Simulation summary

W2MoSi6 (C222), -1.2% (100) biaxial strain
functional: PBEsol
remark: without LO-TO splitting
maximum zone-center phonon frequency (no LO-TO splitting): 437 1/cm

Mg3MnZn2O6 (P3m1), P3m1 order with 0% unlike pairs
functional: SevenNet-0 (machine-learned potential)
relative energy vs. the P3m1 ordering with 25% heteroatomic pairs: 0.263 meV atom⁻¹

Ca3ZrTi2O9 (P4/mmm)
functional: PBE
cell volume per atom: 12.7 Å³/atom

ZrPtGe (F-43m)
functional: PBEsol
cell volume per atom: 19.2 Å³/atom
observed: ZrPtGe (Pnma): volume = 16.91 Å³/atom (295 K, diffraction)

AgInCl4 (C2/m), -1.5% biaxial strain in the (100) plane
functional: PBE+D3(BJ)
energy difference ΔE with respect to the unstrained lattice: 2.371 meV atom⁻¹
mean in-plane normal stress in the tension-positive convention: -0.927 GPa

Sc2GeHfO7 (Cm), +2% biaxial strain in the (001) plane
functional: PBE
energy difference ΔE with respect to the unstrained lattice: 6.830 meV atom⁻¹
mean in-plane normal stress in the tension-positive convention: 4.074 GPa

CsCdBr3 (P63/mmc)
functional: PET-OMAD-S (machine-learned potential)
cell volume per atom: 33.7 Å³/atom
observed: CsCdBr3 (P63mc): volume = 34.87 Å³/atom (293 K, diffraction)

ordered Ta0.5Nb0.5B (Pm)
functional: PET-OMat-S (machine-learned potential)
cell volume per atom: 11.5 Å³/atom

HfN (P63/mmc)
functional: PBEsol
density of states N(E) averaged over approximately EF ± 0.2 eV: 0.354 states/eV per atom
mean Fermi speed: 5.775 10⁵ m/s

In2Ga3AlSb6 (Pmm2)
functional: PBEsol
first-shell In bond distance (max.): 2.802 Å

MoO2 (P42/mnm), at the lattice parameters of VO2
functional: LDA
density of states N(E) averaged over approximately EF ± 0.2 eV: 0.392 states/eV per atom

C11b NbSi2, +1% (001) biaxial strain
functional: LDA
density of states N(E) averaged over approximately EF ± 0.2 eV: 0.325 states/eV per atom
mean Fermi speed: 6.596 10⁵ m/s
energy difference ΔE with respect to the unstrained lattice: 3.041 meV atom⁻¹
mean in-plane normal stress in the tension-positive convention: 3.643 GPa

GaB2PAs2 (P3m1)
functional: MACE-MPA-0 (machine-learned potential)
lowest zone-center optical phonon frequency (negative if imaginary): 84.40 1/cm

CaZnPI (R3m)
functional: HSE06@PBE
theoretical minimum direct band gap: 2.540 eV

BaPI (Cc)
functional: SevenNet-l3i5 (machine-learned potential)
K0: 26 GPa

CaMg2Bi2 (P-3m1)
functional: GW (G₀W₀@PBEsol)
theoretical band gap: 1.03 eV

TaIrAl2 (I-4m2), +2.4% strain applied along the [110] axis
functional: LDA
density of states at the Fermi level: 0.578 states/eV per atom
mean Fermi speed: 3.416 10⁵ m/s

Ga4TeSeS2 (P3m1)
functional: SevenNet-l3i5+D3(BJ) (machine-learned potential)
shear modulus (VRH average): 10.82 GPa
Hill-averaged Young's modulus: 28.71 GPa
C11: 60.12 GPa
C12: 24.48 GPa
C13: 12.55 GPa
C33: 38.70 GPa

L11 NiCu, -1% (0001) biaxial strain
functional: LDA
remark: doubtful
density of states N(E) averaged over approximately EF ± 0.2 eV: 0.801 states/eV per atom

WO3 (P4/nmm)
functional: WC
lowest zone-center optical phonon frequency (negative if imaginary): -151.7 1/cm

Mn2Co4GaSn (R-3m)
functional: r2SCAN
remark: doubtful: it includes the strain energy of another functional's geometry
formation energy: -0.18 eV atom⁻¹

InI (Cmcm)
functional: LDA
cell volume per atom: 32.8 Å³/atom
observed: volume = 37.20 Å³/atom (diffraction)

LaAlTa2S8 (Cm)
functional: PBE
shortest center-to-vertex distance in the La coordination polyhedron: 2.842 Å
first-shell La bond distance (max.): 3.055 Å

CaCN2 (R-3m)
functional: PBEsol
lowest zone-center optical phonon frequency (negative if imaginary): 249.1 1/cm